r²SCAN gives Mg2Zn2S3Se (Cmm2, No. 35) a mean atomic volume of 21.9 Å^3/atom. MS2 predicts that Ga2AlN3 (I-4m2, No. 119) (biaxially strained by -1.5% in the (110) plane) has an E_strained − E_unstrained of 4.738 meV per atom and a mean in-plane stress σ∥ (positive = tensile) of -4.202 GPa. HSE06+BSE gives KLiMgO2 (C2/m, No. 12) a lowest direct exciton binding energy of 0.695 eV, a lowest bright exciton energy of 4.500 eV and a 589 nm refractive index with excitonic contributions included of 1.785. LDA predicts that bismuth fluoride (BiF3) (Cmcm, No. 63) has a mean atomic volume of 13.0 Å^3/atom. Measurements on BiF3 (Fm-3m) find a volume of 12.09 Å³/atom (295 K, diffraction). r²SCAN+D3(BJ) gives Ba3CdSn2O8 (Pm, No. 6) (remark: doubtful: it includes the strain energy of another functional's geometry) an enthalpy of mixing ΔH_mix from the Pbam end members Ba2SnO4 and Cd2SnO4 of 20.70 meV per atom. r²SCAN gives bismuth antimonate (BiSbO4) (Cm, No. 8) a calculated VBM–CBM gap of 2.80 eV. r²SCAN+SOC predicts that SrRh4P3 (P4/mmm) has a formation energy from the elements of -0.99 eV per atom. optPBE-vdW gives lithium hydrogen sulfide (LiHS) (Ama2, No. 40) (at the lattice parameters of LiHSe) a lowest zone-center optical phonon frequency (negative if imaginary) of 123.4 cm^-1. LDA gives Hf4CN3 (I4/mmm, No. 139) an electronic density of states near the Fermi level (within about 0.2 eV) of 0.258 states/eV per atom. HSE gives dimagnesium carbide (Mg2C) (Fm-3m, No. 225) (biaxially strained by -1.5% in the (001) plane) a calculated VBM–CBM gap of 1.36 eV. r²SCAN predicts that NaLaSeS (C2/m, No. 12) has a mean atomic volume of 27.0 Å^3/atom. GGA-PBEsol gives CaMgLaAg (P4mm, No. 99) (remark: without LO-TO splitting) a highest-frequency Γ mode without LO–TO splitting of 198 cm^-1. HSE predicts that SrCaLa2Pt8 (C2/m) has an electronic density of states near the Fermi level (within about 0.4 eV) of 0.519 states/eV per atom. GGA-PBEsol gives NaIF6 (R-3, No. 148) a mean atomic volume of 14.7 Å^3/atom. optB88-vdW gives MgPtP (P-6m2, No. 187) (at the lattice parameters of MgNiP) a calculated VBM–CBM gap of 0.00 eV. PBEsol+D3(BJ) gives AsTeCl (P63mc, No. 186) a hole effective mass (harmonic mean over directions) of 0.670 m_e.